* cubic Li2S: PBE+D3 cell parameter a 5.569 angstrom; vs measured: a = 5.708 Å (antifluorite)
* rock-salt EuSe: RPBE cell parameter a 6.215 angstrom; vs measured: a = 6.19 Å (NaCl type, 298 K)
* ErSi2 (space group P6/mmm): BEEF-vdW cell parameter a 4.076 angstrom, lattice parameter c 3.864 angstrom; vs measured: a = 3.79, c = 4.085 Å (AlB2 type)
* cubic BaZrO3 (space group Pm-3m): B3LYP cell parameter a 4.232 angstrom; vs measured: a = 4.192 Å (cubic perovskite, powder, 300 K, X-ray diffraction)
* CeO4P (space group No. 14): RPBE cell parameter a 6.553 angstrom, b 7.194 angstrom, lattice parameter c 8.359 angstrom, crystallographic angle β 125.19 degrees; vs measured: b = 7.025 Å (powder X-ray diffraction, on the paper's own axes)
* bcc Na: AM05 cell parameter a 4.211 angstrom; vs measured: a = 4.23 Å (bcc, near the 23 K bcc-hcp transformation)
* Ga2S4Sr (space group No. 70): vdW-DF-cx cell parameter a 12.196 angstrom, b 20.412 angstrom, lattice parameter c 20.716 angstrom; vs measured: a = 12.222, b = 20.501, c = 20.843 Å (orthorhombic layered, single crystal, 293 K, Fddd setting, single-crystal XRD, on the paper's own axes)
* Pb4FeSb6S14 (space group P21/c): rVV10 cell parameter a 3.983 angstrom, b 19.427 angstrom, lattice parameter c 15.841 angstrom, crystallographic angle β 91.35 degrees